Compound  Symmetry  Case  Method  Remark  Result  lab value
AlBSb2  R3m  substitutional Si impurity at the B site, substituted fraction x = 1/7  PBEsol  -  near-Fermi-level density of states (DOS, window half-width ≈ 0.4 eV) 0.173 states/eV per atom  -
hexagonal Pd2Ge  P-62m  (10-10) surface, 5.8 Å film  PBE  doubtful  near-Fermi-level density of states (DOS, window half-width ≈ 0.2 eV) 0.318 states/eV per atom  -
Al4As3P  P-43m  -  LDA  doubtful  average high-frequency dielectric constant 9.226; long-wavelength index of refraction (isotropic average) 3.037  -
SbBr3  C2/m  sheet, 2 layers  PBE+D3(BJ)  -  average nearest-neighbor distance 2.826 angstrom; thickness excluding van der Waals radii 9.762 angstrom; average spacing between adjacent layers 6.452 angstrom  -
beta-N4Si3  -  -  PBEsol  -  calculated band gap 4.14 eV  N4Si3 (amorphous): band gap 5.0 eV (approximate value)
AuPdSn8 (010) surface  C222  slab thickness = 5.8 Å  optB88-vdW  -  WF 4.35 eV  -
Ge2STe  Cm  neutral vacancy on the Ge sublattice (site 2 of 2), biaxially strained by -2% in the (100) plane ({0001} in hexagonal notation), cell of 36 atoms  PBE  -  calculated widest band gap in the vicinity of the Fermi level 0.228 eV; calculated highest occupied to lowest unoccupied eigenvalue gap 0.000 eV  -
Na3AgF4  Pm-3m  -  PBE+rVV10L  doubtful  hole effective mass (harmonic mean over directions) 1.211 m0  -
Al2Ga2InSb5 (11-20) surface  R3m  slab thickness = 4.5 Å  r2SCAN  -  IP 5.17 eV  -
Se2Zr  -  substitutional P impurity at the Se site in a sheet, P doping level: 7.14%  PBEsol  doubtful  total spin magnetic moment of the cell 0.315 μB; largest local magnetic moment (spin contribution) 0.018 μB  -
In2Ga5P5As2  R3m  -  PBE  -  cell parameter a 4.033 angstrom; unit-cell parameter c 69.31 angstrom  -
HgTe (110) surface  F-43m  slab thickness = 7.1 Å  HSEsol  -  conduction band minimum below the vacuum level 4.19 eV  HgTe (F-43m): electron affinity 5.5 eV
Hg2Te3Zn  C2  neutral Zn-on-Te antisite (4-fold site), 24-atom supercell, -2% in-plane biaxial strain, (100)-oriented in the ordered crystal's frame, pure-element reservoirs  PBE  doubtful: it includes the strain energy of another functional's geometry  defect formation enthalpy ΔH_f 1.00 eV  -
GePt2Si  -  film with its surfaces parallel to the (010) planes, ≈12-Å-thick layer, indices in the ordered crystal's lattice basis  PBE  -  near-Fermi-level density of states (DOS, window half-width ≈ 0.2 eV) 0.453 states/eV per atom  -
Ti7CN6  R-3m  -  MACE-MPA-0 (machine-learned potential)  -  Hill shear modulus 176.0 GPa; E_Hill 429.7 GPa; stiffness matrix element C11 479.5 GPa; stiffness matrix element C12 131.1 GPa; stiffness matrix element C13 157.2 GPa; stiffness matrix element C33 457.6 GPa  -
AsNbPTa (010) surface  Imm2  slab thickness = 10.2 Å  PBEsol  -  surface energy σ 2.79 J/m2  -
6R-CaSi2  -  substitutional Sn impurity at the Si site (site 1 of 2), substituted fraction x = 1/16  r2SCAN+D3(BJ)  doubtful: it includes the strain energy of another functional's geometry  substitution energy 0.60 eV  -
HgS  P6_3mc  substitutional As impurity at the S site (site 1 of 2), +0.75% (0001) epitaxial strain, dopant fraction 1/16  MS2  doubtful: it includes the strain energy of another functional's geometry  substitution energy 1.13 eV  -
dhcp Pd  -  -  PBE  -  mean atomic volume 15.4 Å³ per atom  Pd (Fm-3m): volume 14.71 Å³/atom (diffraction)
AsGa4N2P  P3m1  substitutional Cd impurity at the Ga site (next to 4 N), Cd doping level: 25%  optB86b-vdW  -  near-Fermi-level density of states (DOS, window half-width ≈ 0.4 eV) 0.240 states/eV per atom  -
MoN2Zr (11-20) surface  P-6m2  slab thickness = 9.0 Å  BLYP  doubtful: it includes the strain energy of another functional's geometry  surface energy σ 0.94 J/m2  -
silver subfluoride (Ag2F)  P-3m1  (11-20) surface, 5.9 Å film  PBEsol  -  WF 4.75 eV  -
CdPt2Sn (11-20) surface  P-6m2  slab thickness = 6.2 Å  LDA  -  surface energy σ 1.39 J/m2  -
stishovite (O2Si)  -  substitutional Ag impurity at the Si site, substituted fraction x = 1/8  PBE  doubtful  total spin magnetic moment of the cell 0.499 μB; largest local magnetic moment (spin contribution) 0.186 μB  -